Computed values

Q: What does mBEEF give for Sc2Se3 [P21/m]?
A: The reciprocal of the direction-averaged inverse hole effective mass is 0.587 m_0.

Task: estimate the r2SCAN+rVV10 result for Cr substituting for Nb in HfNb2AlC2 [P63/mmc] (8.33% Cr).
Answer: density of states within about 0.4 eV of the Fermi energy 0.301 states/eV per atom, spin polarization near E_F 4.11 %, total spin moment m_s of the cell 2.549 μB and largest on-site spin moment 2.287 μB

Task: estimate the LDA result for Ba2Sr4MgIn [P4mm].
Answer: density of states within about 0.4 eV of the Fermi energy 1.015 states/eV per atom

Q: What does PBEsol give for titanium vanadium oxide (Ti2VO6) [P4_2/mnm]?
A: The calculated max. energy gap near E_F is 1.192 eV and the calculated energy of the lowest unoccupied state relative to the highest occupied state is 0.000 eV.

Q: What does r2SCAN give for Nb3MoCN2 (100) [Immm] (thickness t = 10.9 Å)?
A: The density of states within about 0.2 eV of the Fermi energy is 0.398 states/eV per atom.

Task: estimate the LDA result for Y substituting for Ba (4-fold site) in Ba5SrMg4 [P4/mmm] (1 in 20) (remark: doubtful: it includes the strain energy of another functional's geometry).
Answer: ΔE_sub 0.32 eV

Task: estimate the r2SCAN result for the (010) surface of Co4PdNi [Amm2] (7.6 Å film).
Answer: specific surface energy 2.13 J m⁻²

Q: What does AM05 give for Cu2HgSiSe2Te2 [Aem2]?
A: The calculated electronic band gap is 0.35 eV.

Task: estimate the r2SCAN+D3(BJ) result for Se replacing Te in 1T-HfTe2 [P-3m1] (1 in every 18 substituted).
Answer: ΔE_sub -0.79 eV

Q: What does HSE06 give for Ag replacing Cu (site 3 of 3) in Cu5Si2S7 [P1] (1 in every 10 substituted)?
A: The ΔE_sub is 0.59 eV.

Q: What does PBEsol give for the (100) surface of ZrTiCu [P4/nmm] (7.6 Å film)?
A: The density of states within about 0.2 eV of the Fermi energy is 1.190 states/eV per atom.

Task: estimate the PBEsol result for Ge substituting for In in NbMn4In [F-43m] (1 in 4).
Answer: ΔE_sub -0.23 eV

Task: estimate the rev-vdW-DF2 result for lanthanum ruthenium silicide (LaRuSi2) [P2_1/m].
Answer: density of states within about 0.2 eV of the Fermi energy 0.410 states/eV per atom

Q: What does PBEsol give for the (110) face of V-Ni-Ga compound VNiGa [I4mm] (thickness t = 15.1 Å)?
A: The density of states within about 0.2 eV of the Fermi energy is 0.852 states/eV per atom.

Q: What does r2SCAN give for strontium lutetium copper selenide (SrLuCuSe3) [Cmcm]?
A: The unit cell dimension a is 4.044 angstrom, the b-axis length is 13.52 angstrom and the unit-cell parameter c is 10.43 angstrom.
In the lab, SrLuCuSe3 (Cmcm) shows a = 4.05, b = 13.457, c = 10.402 Å (on the paper's own axes).

Q: What does PET-OMAD-S (machine-learned potential) give for MnP-type RhGe?
A: The cell volume per atom is 14.8 Å^3/atom.
When RhGe (Pnma) is measured, the volume is 15.01 Å³/atom (diffraction).

Q: What does r2SCAN+SOC give for the (101) face of strontium bismuth fluoride (Sr2BiF2) [I4/mmm] (thickness t = 15.5 Å)?
A: The density of states within about 0.2 eV of the Fermi energy is 0.161 states/eV per atom.

Task: estimate the r2SCAN result for AuAgCuIn3 [C2/m].
Answer: density of states within about 0.4 eV of the Fermi energy 0.322 states/eV per atom

Q: What does PBEsol give for a neutral O vacancy defect (site 6 of 7) in H2Ti6O13 [C2/m] (42-atom supercell, referenced to the pure elements)?
A: The formation energy E_f is 5.33 eV.

Task: estimate the r2SCAN result for W substituting for Cu in CuBC4N4 [P-43m] (1 in 4).
Answer: unit cell dimension a 5.398 angstrom, ⟨d⟩ from the doped site to its 4 NNs 1.945 angstrom and ΔV/V (per-atom volumes) 0.706 %

Q: What does PBEsol give for the Cu-Pt-Pd compound CuPt4Pd3 [Fmmm]?
A: The mass per unit volume is 16.79 g cm⁻³, the average nearest-neighbor distance is 2.707 angstrom and the average distance d_avg from Cu to the 12 nearest atoms is 2.709 angstrom.

Q: What does r2SCAN+D3(BJ)-ATM give for the Ca-Ir-In-Sn compound Ca2Ir2InSn3 [Cm]?
A: The density of states within about 0.2 eV of the Fermi energy is 0.365 states/eV per atom.

Q: What does SevenNet-l3i5 (machine-learned potential) give for the Rh-Ni-Cu compound RhNiCu2 [C2/m]?
A: The cell volume per atom is 12.3 Å^3/atom.

Q: What does vdW-DF3-opt2 give for the (100) face of Nb-Cu compound NbCu2 [I4/mmm] (thickness t = 8.1 Å)?
A: The density of states within about 0.2 eV of the Fermi energy is 0.792 states/eV per atom.